PBE gives trigonal Tl₃GaCl₅ (space group P3̄, #147) a volume of 34.2 Å³ per atom.

HSE06 gives monoclinic Pb₂(SO₄)F₂ (space group C2/c, #15) a calculated band gap of 5.06 eV.

PBE gives Co2NiB3 (space group P21/m) a density of 7.36 g/cm³, an energy above competing phases of -6 meV/atom, a cohesive energy of 5.95 eV/atom and a states at Fermi level of 0.28 per eV per atom.

r2SCAN+U fit to orders, Monte Carlo gives orthorhombic MnCl₂ (space group Pnnm, #58) (transition: Néel) a Néel temperature by the fit to orders of 91 K. In the lab, MnCl2 (R-3m) shows a Néel temperature of 2 K (complex magnetic order).

r2SCAN gives orthorhombic LiPO₃ (space group Aem2, #39) an energy of formation of -2.44 eV per atom. Measurements on LiPO3 (monoclinic, P2/c) find a formation enthalpy of -1254.8 kJ/mol (298 K).

r2SCAN+rVV10 gives tetragonal CaCu₂As₂ (space group I4/mmm, #139) a density of 5.99 g/cm³, a cohesive energy of 3.88 eV/atom and a states at Fermi level of 0.34 per eV per atom.

r2SCAN predicts that trigonal PbSnO₃ (space group P3̄1m, #162) has a net moment of 0.00 μB per atom.

r2SCAN+rVV10 predicts that M-EuTaO₄ (remark: the magnetic order is undecided) has a largest atomic moment of 5.94 μB, a magnetisation of 0.93 T and a lead of parallel spins over the best other order of 0.0 meV per magnetic atom.

r2SCAN predicts that Mn2Pd3Ag15 (space group R-3m) has a volume of 16.7 Å³ per atom.

r2SCAN+rVV10 gives tetragonal K₂IF₂ (space group I4/mmm, #139) an energy of formation of -2.32 eV per atom.

r2SCAN predicts that orthorhombic RbCaBr₃ (space group Pnma, #62) has an electronic permittivity by r2SCAN of 2.86.

HSE06+D3 predicts that tetragonal Tl₄BaSe₃ (space group I4/mcm, #140) has an energy of formation of -0.85 eV per atom.

r2SCAN+rVV10 gives Cs2CuO2 (space group P42/mbc) a volume of 22.6 Å³ per atom. As measured, Cs2CuO2 (I4/mmm) has a volume of 23.03 Å³/atom (diffraction).

r2SCAN+D4 gives HClO (space group R-3) a volume of 21.0 Å³ per atom.

r2SCAN gives Re6Co16Si7 (space group Fm-3m) an energy of formation of -0.15 eV per atom.

r2SCAN+rVV10 predicts that trigonal KC₅F₃ (space group P3̄, #147) has a volume of 10.4 Å³ per atom.

HSE06 predicts that tetragonal AgTaF₆ (space group P4₂/mcm, #132) has a calculated least direct gap of 5.73 eV, a calculated band gap with spin-orbit coupling of 5.57 eV, a density of 5.32 g/cm³ and an energy above competing phases of 14 meV/atom.

r2SCAN predicts that rhombohedral MgGa₂O₄ (space group R3m, #160) has a volume of 10.2 Å³ per atom.

r2SCAN predicts that tetragonal LiSiBO₄ (space group I4̄, #82) (no spin) has a volume of 9.4 Å³ per atom. When LiSiBO4 (I-4) is measured, the volume is 9.29 Å³/atom (diffraction).

r2SCAN gives TmFeO3 (space group Pnma) a density of 8.32 g/cm³ and an energy above competing phases of -16 meV/atom. Experimentally, it has a density of 8.155 g/cm³ (single crystal, X-ray density, X-ray diffraction).

r2SCAN predicts that rhombohedral LaNiO₃ has a calculated band gap of 0.76 eV. Experimentally, it has a band gap of 0 eV (a metal, no gap).

r2SCAN+D4 gives Hf2S (space group P63/mmc) a density of 11.32 g/cm³, an energy above competing phases of 118 meV/atom and a states at Fermi level of 0.79 per eV per atom. As measured, Hf2S (P63/mmc) has a density of 11 g/cm³ (x-ray).

r2SCAN+U+rVV10 predicts that monoclinic NaAg₄Mn₂Cl₁₂ (space group P2/m, #10) has a density of 3.66 g/cm³, an energy above competing phases of 43 meV/atom and a states at Fermi level of 0.34 per eV per atom.

r2SCAN+U gives orthorhombic Ba₄Mn₃O₉ (space group Imm2, #44) a largest atomic moment of 4.16 μB, a magnetisation of 0.00 T and a lead of parallel spins over the best other order of -68 meV per magnetic atom.

r2SCAN predicts that rhombohedral Li₃Cr₃Te₄I₄ (space group R3m, #160) (remark: the magnetic order is undecided) has a largest atomic moment of 3.25 μB, a magnetisation of 0.26 T and a lead of parallel spins over the best other order of 0.2 meV per magnetic atom.

r2SCAN gives CdMn2Te4 (space group Fd-3m) a volume of 29.4 Å³ per atom.

r2SCAN predicts that tetragonal LaY₃S₄ (space group I4/mmm, #139) has a bulk modulus of 95 GPa.

r2SCAN+rVV10 gives orthorhombic KAuSe (space group Cmcm, #63) a density of 6.11 g/cm³, an energy above competing phases of -23 meV/atom and a cohesive energy of 3.28 eV/atom.

r2SCAN gives monoclinic Ti₂NiP₂ (space group P2₁/m, #11) a calculated band gap of 0.00 eV.

r2SCAN gives orthorhombic Sc₂HfZr₂Pt₅ (space group Cmcm, #63) a volume of 18.8 Å³ per atom.

HSE06 gives rhombohedral CaMg(CO₃)₂ (space group R32, #155) a calculated least direct gap of 7.34 eV, a density of 2.79 g/cm³ and an energy above competing phases of 42 meV/atom. Experiment gives CaMg(CO3)2 (R-3) a density of 2.872 g/cm³.

the learned potential PET-MAD, at its own relaxed structure and not DFT's predicts that hexagonal KTaS₃ (space group P6₃mc, #186) has a volume in a learned potential, at its own relaxed structure of 25.28 Å³ per atom, a formation energy in a learned potential, at its own relaxed structures of -1.289 eV per atom and an energy above rivals in a learned potential, at its own relaxed structures of 26 meV per atom.